First-principles data

cubic boron arsenide (F-43m, no. 216) by PET-OMat-S (machine-learned potential) -> average volume per atom 14.0 Å^3/atom; vs measured: volume = 13.63 Å³/atom (diffraction)
rhombohedral InAlO3 (R3m, no. 160), under biaxial strain of +1.2% in the (0001) plane by DFT-PBE -> average volume per atom 11.4 Å^3/atom
half-Heusler ScAuSn (F-43m, no. 216) by DFT (LDA) -> average volume per atom 21.4 Å^3/atom; vs measured: volume = 22.04 Å³/atom (diffraction)
NaInSe2 (R-3m), +2.4% biaxial strain in the (0001) plane by HSE06@PBE -> computed minimum direct energy gap 1.982 eV
B2 TiRu (Pm-3m, no. 221) by WC -> average volume per atom 14.2 Å^3/atom; vs measured: volume = 14.47 Å³/atom (diffraction)
NaYS2 (R-3m), at 0.5 GPa by PET-OMAD-S (machine-learned potential) -> modulus of rigidity (Hill average) 35.72 GPa, Young's modulus E in the Hill approximation 87.46 GPa, elastic modulus C11 108.3 GPa, elastic modulus C12 30.58 GPa, elastic modulus C13 28.32 GPa, elastic modulus C33 87.56 GPa
zinc-blende BP (F-43m), -3% biaxial strain in the (111) plane by DFT-r2SCAN -> hole effective mass mh* harmonically averaged over directions 0.265 m0
NaI (Fm-3m) by DFT-PBE -> Poisson's ratio (Hill) 0.268, polycrystalline longitudinal elastic wave velocity vl 2.712 km/s, polycrystalline shear wave velocity 1.528 km/s, θD from the mean sound velocity 154.9 K; vs measured: Poisson's ratio = 0.28, longitudinal speed of sound = 2.72 km/s (298 K), transverse speed of sound = 1.518 km/s (NaCl structure, polycrystal, derived from elastic constants and density, VRH average), Debye temperature = 157 K (from elastic constants)
rhombohedral NaTlO2 (R-3m, no. 166), at a pressure of 1.5 GPa by PBE0@PBE -> computed energy gap 2.49 eV
HfZr2TiN4 (P4/mmm) by DFT-PBEsol -> average volume per atom 11.2 Å^3/atom
spinel CdAl2S4 (Fd-3m) by DFT-r2SCAN -> CBM effective mass 0.43 m0
rhombohedral NaNCO (R3m, no. 160) by MACE-MPA-0 (machine-learned potential) -> average volume per atom 15.0 Å^3/atom; vs measured: volume = 13.93 Å³/atom (diffraction)
cubic ordered MoGe0.5Si0.5 (Fm-3m, no. 225), keeping the Ru2GeSi lattice by DFT (LDA) -> total magnetic moment per atom 0.00 μB per atom
hexagonal NbMoN2 (P63/mmc, no. 194) by PET-OMat-S (machine-learned potential) -> bulk modulus B 332 GPa
aluminum arsenide by DFT-HSE06 -> computed minimum direct energy gap 2.911 eV; vs measured: smallest direct gap = 3.0 eV (300 K)
YAlN2 (P3m1), -1.5% biaxial strain in the (0001) plane by DFT (LDA) -> hole effective mass mh* harmonically averaged over directions 1.248 m0, strain-induced change in total energy 3.360 meV/atom, half-trace of the in-plane stress tensor (compression negative) -2.691 GPa
tetragonal Al2Mo (P4/mmm, no. 123) by PW91 -> computed energy gap 0.00 eV; vs measured: Al2Mo (phase not stated): band gap = 0 eV (metallic, no gap)
cubic rhenium trioxide (Pm-3m, no. 221), under biaxial strain of -1% in the (111) plane by DFT-r2SCAN -> bulk resistivity × MFP, c direction 12.68 10⁻¹⁶ Ω m², strain-induced change in total energy 2.671 meV/atom, half-trace of the in-plane stress tensor (compression negative) -3.280 GPa
beta-NiZn (Pm-3m, no. 221), keeping the NiAl lattice by DFT-PBE -> total magnetic moment per atom 0.00 μB per atom
SrCaZnN2 (Cmcm) by PET-OMAD-S (machine-learned potential) -> bulk modulus B 75 GPa
wurtzite cadmium selenide (P63mc, no. 186) by DFT-PBEsol -> lowest zone-center optical phonon frequency (negative if imaginary) 32.74 cm⁻¹, average κL at room temperature 7.428 W m-1 K-1, in-plane (⊥ c) lattice thermal conductivity at room temperature 7.121 W m-1 K-1, lattice contribution to the c-axis thermal conductivity at room temperature 8.043 W m-1 K-1, mean phonon thermal conductivity κph at room temperature, excluding phonon-isotope scattering 7.637 W m-1 K-1; vs measured: thermal conductivity = 9 W/(m K) (295 K), thermal conductivity = 6.2 W/(m K) (hexagonal, point group 6mm, single crystal, in the basal plane, 293 K), thermal conductivity = 6.9 W/(m K) (hexagonal, single crystal, along c)
fluorite-type strontium bromide by GW (G0W0 from PBEsol) -> computed energy gap 6.25 eV
ThCr2Si2-type Co2ScSi2 by rev-vdW-DF2 -> mean density of states in a window of roughly ±0.2 eV centred on EF 0.512 states/eV per atom
indium phosphide, under biaxial strain of +1.5% in the (111) plane by HSE06@PBE -> computed energy gap 1.08 eV; vs measured: unstrained InP (cubic (-43m), F-43m): band gap = 1.35 eV